- C6H11NO2 (space group P-1), +1.5% uniaxial strain along [010]: r²SCANh (remark: doubtful: a label or description may not fit the structure that was computed) calculated band-gap energy 6.26 eV
- Sc4Sb2AsP (space group P-3m1): HSE06 hybrid DFT E_form -1.38 eV per atom
- Bi3SbSeTe5 (space group R3m), +1% biaxial strain in the (0001) plane: HSE06+D3 calculated band-gap energy 0.70 eV
- Zr₂PdAuGa₂ (space group P3m1), P3m1-type order, 25% pairs of dissimilar atoms: MS-PBEl (remark: doubtful: it includes the strain energy of another functional's geometry) E_form -0.78 eV per atom
- Nb₂RuIrO₈ (space group Imm2), +0.5% biaxial strain parallel to (001): TM average volume per atom 11.4 Å³ per atom
- K₂HfClBr₅ (space group I4mm): r2SCAN meta-GGA average volume per atom 32.4 Å³ per atom
- Sr₂CdGeN (space group P2₁/m): vdW-DF2 average volume per atom 27.2 Å³ per atom
- In3Se3S (space group R-3m): DFT-LDA (remark: doubtful: it includes the strain energy of another functional's geometry) E_form -0.47 eV per atom
- Ni₂Te₃ (space group R3̄): MACE-MPA-0 (machine-learned potential) lowest q = 0 optical phonon frequency ν_opt (minus sign if imaginary) 73.21 1/cm
- ordered In₀.₄Al₀.₆As₀.₂P₀.₈ (space group R3m), -1.6% biaxial strain parallel to (0001): GGA-PBEsol calculated direct gap Eg,dir 1.027 eV
- VMoNi₈ (space group P4/m): HSE06 hybrid DFT calculated band-gap energy 0.00 eV
- CaRhCl6 (space group R-3): SevenNet-l3i5 (machine-learned potential) E_form -1.18 eV per atom
- Cd₂Pb₃Sn₃S₈ (space group Pmm2), uniaxial strain ε = +1% along [100]: r²SCAN0 calculated band-gap energy 0.88 eV
- MoVSeTe₃ (space group P3m1): PBEsol+DMFT long-time d-shell moment in the paramagnet (maximum over sites) 0.820 μ_B, max. instantaneous d moment 2.010 μ_B, effective mass enhancement 1.780
- ordered Ga₀.₂₅Al₀.₇₅Sb (space group P4̄3m): DFT-LDA average volume per atom 28.2 Å³ per atom
- CsCl-type NiTi, under an applied pressure of 16 GPa: MS2 average volume per atom 12.3 Å³ per atom; vs measured: NiTi (P21/m) at ambient pressure: volume 13.70 Å³/atom (diffraction)